| Formula | Symmetry | System | Functional | Remark | Highest zone-center phonon frequency [cm⁻¹] | experiment |
|---|---|---|---|---|---|---|
| 2H-niobium disulphide | P6$_{3}$/mmc, hexagonal | +3% uniaxial deformation along [11$\bar{2}$0] | HSE06+D3(BJ) | without LO-TO splitting | 431 | unstrained NbS2 (3-layer polytype, R3m): highest zone-centre phonon = 450 cm⁻¹ (Raman spectroscopy) |
| PtSeTe | P$\bar{3}$m1, trigonal | -2.25% uniaxial deformation along [1$\bar{1}$00] | rVV10 | without LO-TO splitting | 193 | - |
| ZnTeO$_{4}$ | P2/c, monoclinic | under biaxial strain of +3.6% in the (010) plane, other dimensions fixed | MACE-MPA-0 (machine-learned potential) | without LO-TO splitting | 637 | - |
| LaFe$_{2}$Ge$_{2}$ | I4/mmm, tetragonal | - | HSE06 hybrid DFT | without LO-TO splitting | 337 | - |
| InGaAlAs$_{3}$ | P3m1, trigonal | - | PET-MAD-S 1.6+D3(BJ) (machine-learned potential) | without LO-TO splitting | 369 | - |
| In2Al3Sb5 | R3m | - | GGA-PBEsol | without LO-TO splitting | 318 | - |
| tetragonal scheelite BiVO4 | I41/a | +3% biaxial strain in the (110) plane, other dimensions held | r2SCAN meta-GGA | without LO-TO splitting | 855 | unstrained BiVO4 (monoclinic scheelite (clinobisvanite), C2/c): highest zone-centre phonon = 826 cm⁻¹ (powder, Raman spectroscopy) |
| Cs2RbPF6 | Fm-3m | - | r2SCAN meta-GGA | without LO-TO splitting | 476 | - |
| Cu5Ga | Cmmm | - | r2SCAN meta-GGA | without LO-TO splitting | 237 | - |
| Sr$_{2}$PdAgN | P4/mmm, tetragonal | - | PET-OMAD-S (machine-learned potential) | without LO-TO splitting | 653 | - |
| BaCdPt2Al | I-4m2 | on the lattice of BaCdPt2In | HSEsol | without LO-TO splitting | 198 | - |
| CuAuAgIn | I-4m2 | - | HISS | without LO-TO splitting | 157 | - |
| indium metal | R$\bar{3}$m, rhombohedral | - | HSE12s | without LO-TO splitting | 186 | - |
| laurite (ruthenium disulphide) | - | P = 3 GPa | PET-OMAD-S (machine-learned potential) | without LO-TO splitting | 432 | - |
| CuGePSe | R3m, rhombohedral | - | r2SCAN meta-GGA | without LO-TO splitting | 382 | - |
| LaHBrI | R3m | at 1.5 GPa | rVV10 | without LO-TO splitting | 977 | - |
| MgNb$_{2}$Ni$_{3}$ | P4/mmm, tetragonal | under biaxial strain of +1.6% in the (001) plane, other dimensions fixed | PET-OMAD-S (machine-learned potential) | without LO-TO splitting | 265 | - |
| MgBe2SeS2 | Cc | - | SG4 | without LO-TO splitting | 568 | - |
| ZnTl2Cl2 | I4/mmm | - | PET-MAD-S 1.6 (machine-learned potential) | without LO-TO splitting | 142 | - |
| Hg5Se4Te | R3m | -2.4% uniaxial strain along [0001] | Stillinger-Weber (force field) | without LO-TO splitting | 215 | - |
| sodium zinc arsenate | I$\bar{4}$, tetragonal | - | r2SCAN+D4 | without LO-TO splitting | 838 | - |
| MgHfPdIn | F$\bar{4}$3m, cubic | - | HSE06 hybrid DFT | without LO-TO splitting | 238 | - |
| dipotassium tellurate | I4/mmm, tetragonal | - | GGA-PBEsol | without LO-TO splitting | 706 | - |
| NaLa2TaO6 | P21/c | -0.8% biaxial strain in the (010) plane | r2SCAN meta-GGA | without LO-TO splitting | 740 | - |